First-principles data

rock salt BaSe [Fm-3m], (001) plane strained biaxially by +0.8% / rev-vdW-DF2 (remark: without LO-TO splitting) / ω<sub>max</sub>(Γ): 112 cm⁻¹ [experiment: unstrained BaSe (Fm-3m): highest zone-centre phonon = 100 cm⁻¹ (infrared reflection TO mode)]
BaCoNiAs2 [I-4m2] / PW91 / electronic density of states near the Fermi level (within about 0.2 eV): 0.929 states/eV per atom / spin polarization near the Fermi level: -17.43 %
TiCr2Si6 [C222] / rSCAN (remark: doubtful: it includes the strain energy of another functional's geometry) / enthalpy of formation: -0.3 eV/atom
Na2TaNbO6 [P4/mmm], -4.5% biaxial strain in the (001) plane / GGA-PBE (remark: doubtful) / directionally averaged hole effective mass (harmonic mean): 1.642 mₑ
K<sub>2</sub>SeBr<sub>6</sub> [Fm-3m], +2% uniaxial strain parallel to [111] / r²SCAN (remark: doubtful) / electron band mass: 0.37 mₑ
Si2GeSn [Cm], +0.5% biaxial strain in the (001) plane / GGA-PBE / mean atomic volume: 25 Å3/atom
cubic K2SnBr6 [Fm-3m], +1.6% biaxial strain in the (001) plane / AM05 / theoretical band gap E<sub>g</sub>: 1.2 eV
Nb3TaO8 [C222], +2.25% shear strain between [100] and [001] / GGA-PBEsol / electronic density of states near the Fermi level (within about 0.4 eV): 0.201 states/eV per atom / elastic strain energy: 3.515 meV/atom / σ<sub>shear</sub>: 5.216 GPa
La2Ag4TlCd [P4/mmm] / r²SCAN (remark: without LO-TO splitting) / ω<sub>max</sub>(Γ): 135 cm⁻¹
EuSiN2 [P3m1] / SCAN / theoretical band gap E<sub>g</sub>: 0.0 eV
ordered PbS<sub>0.25</sub>Se<sub>0.5</sub>Te<sub>0.25</sub> [R3m], (0001) plane strained biaxially by -0.5% / GGA-PBE / electron band mass: 0.14 mₑ
YSc<sub>2</sub>N<sub>3</sub> [Cmcm], -2.25% uniaxial strain parallel to [010] / DFT-LDA / theoretical band gap E<sub>g</sub>: 0.4 eV
In<sub>2</sub>GaYN<sub>4</sub> [Pm] / rVV10 (remark: doubtful: it includes the strain energy of another functional's geometry) / enthalpy of formation: -0.5 eV/atom
ordered BaZrS<sub>0.5</sub>Se<sub>2.5</sub> [Amm2] / SevenNet-l3i5 (machine-learned potential) / mean atomic volume: 29 Å3/atom
WVS2Se2 [P3m1] / GGA-PBE (remark: doubtful: it includes the strain energy of another functional's geometry) / enthalpy of formation: -0.8 eV/atom
CrFeBr<sub>6</sub>, two-dimensional structure, in-plane ε<sub>xx</sub> = ε<sub>yy</sub> = +0.8% / GGA-PBEsol (remark: not the ground state) / largest local spin magnetic moment μ<sub>spin</sub>: 3.760 Bohr magnetons / elastic strain energy: 0.528 meV/atom / mean in-plane 2D stress (positive = tensile): 0.267 N/m
ZrPtP<sub>2</sub>Br<sub>2</sub> [Pm] / vdW-DF-cx (remark: doubtful: the gap is so narrow that the bands may be crossed or inverted) / theoretical E<sub>g</sub> (direct): 0.243 eV
Li<sub>2</sub>FeCoP<sub>2</sub> [P-4m2], (001) plane strained biaxially by +1% / GGA-PBE / elastic strain energy: 1.744 meV/atom / average in-plane stress (tensile positive): 2.311 GPa
AlTaO4 [Cmc21] / GGA-PBEsol / mean atomic volume: 12 Å3/atom [experiment: AlTaO4 (C2/m): volume = 11.73 Å³/atom (diffraction)]
Pb<sub>2</sub>Bi<sub>2</sub>O<sub>5</sub> [P2<sub>1</sub>/c] / GGA-PBEsol / mean atomic volume: 17 Å3/atom
Co<sub>3</sub>Pd<sub>2</sub>Ge<sub>2</sub>Si<sub>3</sub> [Cmmm], at 8 GPa / GGA-PBEsol / unit cell dimension a: 3.928 Å / lattice parameter b: 22.66 Å / unit cell dimension c: 2.706 Å / crystallographic density D<sub>x</sub>: 8.535 g/cm^3 / average distance from each atom to its closest neighbor: 2.414 Å / smallest first-neighbour distance of germanium: 2.391 Å
brizziite (NaSbO<sub>3</sub>), (0001) plane strained biaxially by -1.2% / GGA-PBE / low-frequency dielectric constant: 8
B2 TiRu [Pm-3m] / GGA-PBE / mean atomic volume: 15 Å3/atom [experiment: volume = 14.42 Å³/atom (diffraction)]
HfSi<sub>5</sub>C<sub>3</sub>Ge<sub>3</sub> [Pm] / PET-OMat-S (machine-learned potential) (remark: without LO-TO splitting) / ω<sub>max</sub>(Γ): 811 cm⁻¹
HfTaAlC [P-3m1], ordered, space group P-3m1, 0% unlike pairs / TPSS / theoretical band gap E<sub>g</sub>: 0.0 eV
PbSiCSn [Pmm2], +2% uniaxial strain parallel to [010] / rev-vdW-DF2 (remark: doubtful) / elastic strain energy: 2.214 meV/atom
ordered Hf<sub>0.75</sub>Zr<sub>0.25</sub>O<sub>2</sub> [Amm2], -0.8% uniaxial strain parallel to [100] / r2SCAN+rVV10 / theoretical band gap E<sub>g</sub>: 4.9 eV
ordered Hf<sub>0.25</sub>Zr<sub>0.25</sub>Ti<sub>0.5</sub>Si [Pm], (010) plane strained biaxially by +3% / SevenNet-l3i5 (machine-learned potential) / elastic strain energy: 18.61 meV/atom / average in-plane stress (tensile positive): 5.785 GPa
ordered ScIn<sub>0.5</sub>Ga<sub>0.5</sub>O<sub>3</sub> [P-3m1] / SevenNet-0 (machine-learned potential) / mean atomic volume: 13 Å3/atom
Pb<sub>3</sub>Mg<sub>2</sub>S<sub>4</sub>Se [R3m] / MACE-MPA-0 (machine-learned potential) / enthalpy of formation: -0.8 eV/atom
ε-MoO<sub>3</sub> / HSE06@PBE / theoretical band gap E<sub>g</sub>: 3.3 eV [experiment: MoO3 (Pnma): band gap = 2.9 eV]
ordered W<sub>0.5</sub>Mo<sub>0.5</sub>SeTe [Pm], [100], [010] shear strain component = +1.8% / PBE+D3(BJ) / electronic density of states near the Fermi level (within about 0.4 eV): 0.308 states/eV per atom / elastic strain energy: 1.280 meV/atom / σ<sub>shear</sub>: 1.028 GPa